First-principles data

tetragonal LaRhIn5 (P4/mmm) was studied in r2SCAN meta-GGA, where its total magnetic moment per atom equals 0.00 μB/atom. Within r2SCAN meta-GGA, monoclinic Pb5Cu10Hg3Zn2S20 (C2) is found to have a shear modulus G of 22 GPa and a tensile modulus of 59 GPa. TaBSe (R-3m) was studied in r2SCAN+rVV10, where its interlayer slip barrier per unit area equals 2.62 meV/Å² and its sliding energy barrier (higher value if there are two interlayer gaps) equals 2.62 meV/Å². orthorhombic Ho5CoSb2 (Pnma) was studied in r2SCAN+rVV10, where its elongation of the equilibrium morphology equals 1.08, its degree of flatness of the equilibrium particle shape equals 1.142, its area-weighted mean surface energy from the Wulff construction equals 1.20 J m⁻², its nanoparticle formation energy (size 5 nm) equals -0.566 eV per atom and its sphericity of the Wulff shape equals 0.95. Within r2SCAN+rVV10, tetragonal BaMg2In2 (I4/mmm) is found to have a total magnetic moment per atom of 0.00 μB/atom. a (0001)-oriented hexagonal LaGa2 surface (P6/mmm) was studied in r2SCAN meta-GGA, where its γ_surf equals 1.40 J m⁻². Experiment gives Li2Si3O7 (Pbcm) a volume of 11.95 Å³/atom (298 K, diffraction). Li2Si3O7 (Pbcm) was studied in r2SCAN meta-GGA, where its volume equals 11.9 Å³ per atom. When PbBr2 (Pnma) is measured, the volume is 30.34 Å³/atom (diffraction). trigonal PbBr2 (P-3m1) was studied in r2SCAN+rVV10, where its volume equals 35.2 Å³ per atom. orthorhombic Ir2VTe2 (Pbam) was studied in r2SCAN+rVV10, where its volume equals 20.1 Å³ per atom. Within r2SCAN meta-GGA, a (301)-oriented tetragonal Mg8In surface (I4/mmm) is found to have a γ_surf of 0.58 J m⁻². half-Heusler YNiBi (F-43m) was studied in r2SCAN meta-GGA, where its volume equals 22.4 Å³ per atom. Within r2SCAN meta-GGA, tetragonal DyZrSb (I4/mmm) (remark: 4f levels left out) is found to have a theoretical energy gap of 0.00 eV.